First-principles data

- CoIn<sub>2</sub> (space group Fddd), uniaxial strain ε = +0.75% along [001]: r2SCAN volume per atom 18.1 Å³/atom [observed: unstrained CoIn2 (Fddd): volume 18.46 Å³/atom (diffraction)]
- RhAuCu<sub>4</sub> (space group Pmmm), (001) biaxial strain, ε = -1.5%: PBEsol volume per atom 12.8 Å³/atom
- CaZnBiSb (space group I4/mmm), (100) biaxial strain, ε = -1%: PET-MAD-S 1.6 (machine-learned potential) volume per atom 26.6 Å³/atom
- Ga<sub>4</sub>TeS<sub>3</sub> (space group Pm), P1 site ordering, fraction of unlike pairs = 39%: rev-vdW-DF2 volume per atom 24.3 Å³/atom
- PtCu<sub>6</sub> (space group R-3): HISS volume per atom 12.5 Å³/atom
- ZrNb<sub>2</sub>Si<sub>2</sub>C<sub>5</sub> (space group P3m1): PET-OMat-S (machine-learned potential) volume per atom 13.3 Å³/atom
- Sb<sub>4</sub>Te<sub>3</sub> (space group R-3m): MS-B86bl volume per atom 31.5 Å³/atom
- LiYTi<sub>2</sub>O<sub>6</sub> (space group R3), uniaxial strain ε = +1% along [11-20]: r2SCAN volume per atom 11.0 Å³/atom
- HfZrO<sub>4</sub> (space group I4<sub>1</sub>/a): SevenNet-0 (machine-learned potential) volume per atom 11.5 Å³/atom
- SrZnGe<sub>2</sub>O<sub>6</sub> (space group R-3): r2SCAN volume per atom 13.2 Å³/atom
- AgSe<sub>2</sub>O<sub>5</sub> (space group C2/c), (001) biaxial strain, ε = -4.5%: rev-vdW-DF2 volume per atom 14.6 Å³/atom
- Au<sub>9</sub>CuAg<sub>2</sub> (space group Cmmm): SevenNet-l3i5 (machine-learned potential) volume per atom 17.6 Å³/atom